Simulation summary

Compound, Space group, Case, Functional, Volume per atom [Å³ per atom], expt.
ordered Hf₀.₅Zr₀.₅Sb₀.₅As₀.₅, P3m1, -, r2SCAN, 22.0, -
RaPtCl₆, R-3m, -, SG4, 26.4, -
ZrWGe, P4/nmm, -, mBEEF, 17.3, -
Cs₂ScI₅, P4/mmm, +1.5% uniaxial strain parallel to [001], r2SCAN, 51.3, -
SnSi5, P-3m1, -, GFN1-xTB (tight binding), 23.3, -
RbCN, Pmmn, -, r2SCAN, 26.3, -
Fe₅Pt₃, I-4m2, at a pressure of 1.5 GPa, MACE-MPA-0 (machine-learned potential), 13.5, -
C₁₈H₁₄N₂S₄, P2₁/c, (100)-plane biaxial strain: -1%, r2SCAN+D4, 10.9, "unstrained C18H14N2S4 (P21/c): volume 11.28 Å³/atom (295 K, diffraction)"
SrPd2AsP3, Imm2, -, r2SCAN+SOC, 20.3, -
ordered Ga₀.₆Al₀.₄P₀.₈Sb₀.₂, R3m, -, r2SCAN, 21.9, -
AlB₃NP₃, Pm, -, BEEF-vdW, 12.1, -
MgBe₄SSe₄, R3m, -, PET-OMat-S (machine-learned potential), 18.5, -
velikite (Cu₂HgSnS₄), -, (001)-plane biaxial strain: -3%, PBEsol, 20.4, -
Cr4BC, I422, +1.6% biaxial strain in the (001) plane, r2SCAN, 9.2, -
Li₂RaPbSe₄, I-42m, -, r2SCAN, 29.0, -
ordered Mg₀.₂₅Cd₀.₇₅Se₀.₇₅Te₀.₂₅, Amm2, -, PBEsol, 29.2, -